Calculated properties

r2SCAN+rVV10 run on SiSr in Immm finished: formation energy = -0.52 eV atom⁻¹ [observed: SiSr (Cmcm): formation enthalpy -103.4 kJ/mol (powder, 298 K, Knudsen effusion mass spectrometry and weight loss)]
DFT-r2SCAN run on O4PbZr in P21 finished: average volume per atom = 12.7 Å³ per atom
G0W0 from HSE06 with spin-orbit coupling run on GaInO4Zn in R3m, start: HSE06 finished: computed energy band gap = 3.91 eV [observed: GaInO4Zn (phase not stated): band gap 3.4 eV]
derived from HSE06, and from the study of self-trapping (r2SCAN, with the carrier's self-interaction removed), with any spin-orbit correction run on Ba2O5W in Pnma finished: computed E_g (incl. any SOC shift) − STH level depth = 1.92 eV
derived from a search for surface states (r2SCAN+rVV10) run on ordered ZnTe0.75S0.25 in Pmm2 (remark: may differ on a face or cut of like energy) finished: surface band gap as a percentage of the bulk gap at the semi-local level = 100 %
DFT-r2SCAN run on AsV in Cmcm finished: formation energy = -0.66 eV atom⁻¹
DFT-r2SCAN run on CaMg2Si2 in P4/mmm finished: modulus of rigidity = 42 GPa, modulus of elasticity = 102 GPa
DFT-r2SCAN run on (110) NbO4Zr surface in C2/m finished: specific surface energy = 0.94 J m-2